Computed values

formula	space group	system	functional	result	experiment
VCrSe2	C2/m	-2.4% [010] uniaxial strain	DFT (PBE)	lattice constant a 6.270 Å; lattice constant b 3.774 Å; lattice constant c 6.064 Å; density 6.041 g/cm³; mean distance to the nearest neighbour 2.579 Å; shortest distance from Cr to its first shell of neighbours 2.571 Å	-
CaSi2	Fm-3m	-	r2SCAN meta-GGA	volume 24.2 Å³/atom	CaSi2 (P-3m1): volume = 22.25 Å³/atom (diffraction)